Calculated properties

Co₄BC [I422, No. 97], no spin
functional: LDA (VWN)
electronic density of states near the Fermi level (within about 0.2 eV): 1.629 states/eV per atom

GaAlN₂ [Cm, No. 8]
functional: r²SCAN+D4
calculated energy gap: 3.58 eV

Ba2BiNbO6 [P4/mmm], at 1.5 GPa
functional: PET-MAD-S 1.6 (machine-learned potential)
volume per atom: 15.5 Å3/atom

Cs2AuCl4 [I4/mmm]
functional: SevenNet-l3i5 (machine-learned potential)
lowest zone-centre optic mode frequency (negative when imaginary): 34.54 cm⁻¹

Mg₂SnGeO₆ [R3, No. 146], +0.75% shear strain between [0001] and [11-20]
functional: RPBE
calculated lowest direct band-gap energy E_dir: 3.152 eV

Na₆LiAgS₄ [C2/m, No. 12]
functional: PBEsol
me*: 0.35 m_e

hcp Zn [P63/mmc]
functional: PET-OMat-S (machine-learned potential)
lowest zone-centre optic mode frequency (negative when imaginary): 65.58 cm⁻¹

Y₂ScAlN₄ [Pmm2, No. 25]
functional: SCAN
calculated lowest direct band-gap energy E_dir: 1.737 eV

Ba2NbTaO6 [P4/mmm]
functional: PBE
electronic density of states near the Fermi level (within about 0.2 eV): 0.248 states/eV per atom

In₂GaAlO₆ [Cm, No. 8], -1% biaxial strain in the (001) plane
functional: r²SCAN
largest In–ligand distance in the first coordination shell: 2.342 Å
strain perpendicular to the (001) plane: 0.893 %

Zn2SSe [P3m1]
functional: PBEsol
calculated density: 4.824 g/cm3
mean nearest-neighbor separation: 2.361 Å
lattice parameter a: 3.882 Å
c lattice constant: 12.76 Å
average distance from the Zn site to its 4 nearest neighbors: 2.383 Å

Ta₂HfNbCo₆Ge₂ [P3m1, No. 156]
functional: PBE
calculated density: 11.65 g/cm3
mean nearest-neighbor separation: 2.517 Å
lattice parameter a: 4.926 Å
c lattice constant: 7.681 Å
average distance from the Ge site to its 6 nearest neighbors: 2.415 Å

LaLuF₆ [P2/m, No. 10], +2.4% uniaxial strain along [010]
functional: SCAN
calculated lowest direct band-gap energy E_dir: 7.401 eV

Ga₂Al₂P₃As [Amm2, No. 38], +5.4% shear strain between [001] and [010]
functional: revPBE
calculated energy gap: 1.16 eV

NiCu₉Al₂ [P-3m1, No. 164], at 2.5 GPa
functional: PBE
electronic density of states near the Fermi level (within about 0.4 eV): 0.370 states/eV per atom

PbHgS₂ [R-3m, No. 166]
functional: AM05
volume per atom: 23.0 Å3/atom

Sc₂ZrAs₂S₂ [Pmmm, No. 47], -3% biaxial strain in the (010) plane
functional: PBEsol
electronic density of states near the Fermi level (within about 0.2 eV): 0.374 states/eV per atom
strain energy per atom: 33.12 meV atom⁻¹
mean biaxial stress (tension positive): -9.151 GPa

WMoCuAl₅ [P4/mmm, No. 123]
functional: SevenNet-l3i5 (machine-learned potential)
remark: without LO-TO splitting
top zone-centre optical mode: 347 cm⁻¹

Ni3Fe [I4/mmm]
functional: PBE
volume per atom: 11.1 Å3/atom
expt.: Ni3Fe (Pm-3m): volume = 11.14 Å³/atom (diffraction)

LiCaGa [P-6m2, No. 187]
functional: r²SCAN
electronic density of states near the Fermi level (within about 0.2 eV): 0.745 states/eV per atom

W4S3Se5 [P3m1], P3m1 order with 10% unlike pairs
functional: GFN1-xTB (tight binding)
total energy minus that of the P3m1 configuration in which 30% of pairs are unlike: -1.300 meV atom⁻¹

W₃MoO₁₂ [Pmm2, No. 25], -2.4% biaxial strain in the (001) plane
functional: WC
calculated lowest direct band-gap energy E_dir: 0.151 eV

orthorhombic LaTaO₄, +1.2% shear strain between [100] and [010]
functional: PBE
calculated energy gap: 3.40 eV

perovskite MgGeO₃, +0.5% biaxial strain in the (001) plane
functional: PBEsol
calculated energy gap: 3.04 eV
expt.: unstrained MgGeO3 (Pbca): optical gap = 5.68 eV (polycrystal, 295 K, diffuse reflectance)